How well do first-principles methods describe (NH4)2Zn(H2P2O7)2·2H2O (P-1)?

Volume
- calculated, r2SCAN+rVV10: 9.08 Å³/atom
- measured: 9.61 Å³/atom (301 K, diffraction)